DFT results

compound & symmetry & case & functional & computed energy band gap [eV] & experiment \\
\hline
half-Heusler TiCoAs & - & - & DFT-HSE06 & 1.75 & - \\
cubic RbPbF$_{3}$ & - & - & DFT-HSE06 & 3.87 & - \\
trigonal LaF$_{3}$ & - & - & DFT-HSE06 & 9.78 & band gap = 9.7 eV \\
ilmenite TiSnO$_{3}$ & - & start: r²SCAN & GW (G₀W₀@r²SCAN) & 2.45 & band gap = 1.82 eV (powder, diffuse reflectance) \\
AlVO$_{4}$ & Pc, No. 7 & treated as non-magnetic & r²SCAN+rVV10 & 0.78 & - \\
TlHgTaF$_{6}$ & F-43m, No. 216 & - & DFT-HSE06 & 4.42 & - \\
(NH4)2NaAlF6 & Fm-3m & - & DFT-HSE06 & 9.07 & - \\
ScTeBr & Pmmn, No. 59 & - & DD-r²SCANH with spin-orbit coupling & 1.34 & - \\
KLiWO$_{4}$ & P6$_{3}$, No. 173 & - & DFT-HSE06 & 6.18 & - \\
InGa2Se3 & C2/c & - & DFT-HSE06 & 1.61 & - \\
BeTh$_{2}$O$_{4}$Se & Pbcm, No. 57 & - & DFT-HSE06 & 4.19 & - \\
RbMgAs & P4/nmm, No. 129 & - & DFT-HSE06 & 1.78 & - \\